Calculated properties

ScAlO3 (R3c) (-0.8% biaxial strain in the (0001) plane) was studied in PET-OMat-S (machine-learned potential), where its elastic strain energy equals 1.757 meV atom⁻¹ and its mean in-plane stress σ∥ (positive = tensile) equals -3.630 GPa.
TiMo2Ni9 intermetallic (R3m) (uniaxial strain ε = -0.5% along [0001]) was studied in DFT-LDA, where its electronic density of states near the Fermi level (within about 0.4 eV) equals 0.894 states/eV per atom.
Within DFT (PBE), BaFe2HfO6 (barium iron hafnium oxide) (R3) is found to have an a of 5.495 Å, a c lattice constant of 14.56 Å, a calculated density of 6.850 g/cm3 and a mean nearest-neighbour distance of 2.034 Å.
WSi3C4 (P3m1) was studied in GFN1-xTB (tight binding), where its V/N equals 11.9 Å³/atom.
GeZr3O8 (Pmmm) was studied in DFT (r2SCAN), where its calculated density equals 6.235 g/cm3, its mean nearest-neighbour distance equals 2.125 Å, its a equals 3.574 Å, its cell parameter along the b axis equals 5.020 Å, its c lattice constant equals 7.041 Å and its average distance from the Ge site to its 8 nearest neighbors equals 2.105 Å.
Within DFT (PBEsol), α-LiH2N (I-4) (-4.5% biaxial strain in the (110) plane) is found to have a V/N of 7.2 Å³/atom. Measurements on unstrained LiH2N (I-4) find a volume of 8.13 Å³/atom (diffraction).
Sn3C3Si2 (P3m1) was studied in PBEsol+SOC, where its electronic density of states near the Fermi level (within about 0.2 eV) equals 0.216 states/eV per atom.
Within DFT-LDA, Ge2ZrTiO6 (P4/mmm) (P = 4 GPa) is found to have a calculated smallest direct gap of 1.469 eV.
NbMoN2 (niobium molybdenum nitride) (P-6) was studied in DFT (PBEsol), where its electronic density of states near the Fermi level (within about 0.4 eV) equals 0.529 states/eV per atom.
w-boron nitride (P63mc) (uniaxial strain ε = +1% along [0001]) was studied in DFT (r2SCAN), where its V/N equals 6.0 Å³/atom. In the lab, unstrained BN (F-43m) shows a volume of 5.91 Å³/atom (diffraction).
RuAsP (Pmn21) (uniaxial strain ε = -0.75% along [001]) was studied in DFT (PBE), where its a equals 2.954 Å, its cell parameter along the b axis equals 5.337 Å, its c lattice constant equals 6.038 Å, its calculated density equals 7.221 g/cm3, its mean nearest-neighbour distance equals 2.354 Å and its shortest Ru–neighbor distance in the first coordination shell equals 2.338 Å. In experiments on unstrained RuAsP (loellingite, Pnnm), the density is 7.41 g/cm³ (298 K).
InAl2As2Bi (P3m1) (on the lattice of InAl2As2Sb) was studied in DFT (PBEsol), where its electronic density of states near the Fermi level (within about 0.2 eV) equals 0.184 states/eV per atom, its VRH shear modulus G equals 18.58 GPa, its VRH Young's modulus equals 50.26 GPa, its c11 equals 82.64 GPa, its c12 equals 43.08 GPa and its c13 equals 39.42 GPa.